compound	symmetry	system	experimental value	functional	cell volume per atom [Å3/atom]
tetragonal Co5PtCu	I4mm	-	-	CHGNet 0.3.0 (machine-learned potential)	12
orthorhombic IrTl2PO8	Cmmm	-	-	r2SCAN meta-GGA	12
tetragonal Ti3Fe2Pt	P4/mmm	-	-	DFT (PBEsol)	13
ilmenite NiTiO3	R-3	-2% uniaxial strain along [0001]	unstrained NiTiO3 (R-3): volume 10.11 Å³/atom (diffraction)	MACE-MPA-0 (machine-learned potential)	10
tetragonal Ba3SrNi2Sb2O12	P-4m2	-	-	CHGNet 0.3.0 (machine-learned potential)	14
Li2InNiF8	Cmmm	-	-	PET-OMat-S (machine-learned potential)	12
trigonal Cs3H2F	P-3m1	-	-	r²SCAN+D3(BJ)	30
AlB2-type zirconium diboride	-	-2% [1-100] uniaxial strain	unstrained ZrB2 (P6/mmm): volume 10.18 Å³/atom (diffraction)	SOGGA	10
monoclinic W5Mo7	P2/m	-	-	PET-OMat-S (machine-learned potential)	16
TaNi7	Fm-3m	-	-	r2SCAN meta-GGA	11
orthorhombic tridymite (silica)	C2221	+0.8% (010) biaxial strain	unstrained SiO2 (C2221): volume 15.08 Å³/atom (diffraction)	rigid-ion Morse (force field)	15
tetragonal BaRu2AsP	I4mm	-	-	PET-OMAD-S (machine-learned potential)	20
monoclinic Pt3Ni3Ge4	Cm	at 2.5 GPa	-	DFT (PBEsol)	14
trigonal Cd3Hg2ZnTe6	P3m1	+0.8% (0001) biaxial strain	-	Stillinger-Weber (force field)	33
orthorhombic MoWGe4	Cmmm	at 12 GPa	-	MACE-MPA-0 (machine-learned potential)	15
orthorhombic AgMnTiS4	Imma	+3% (001) biaxial strain	-	r2SCAN meta-GGA	20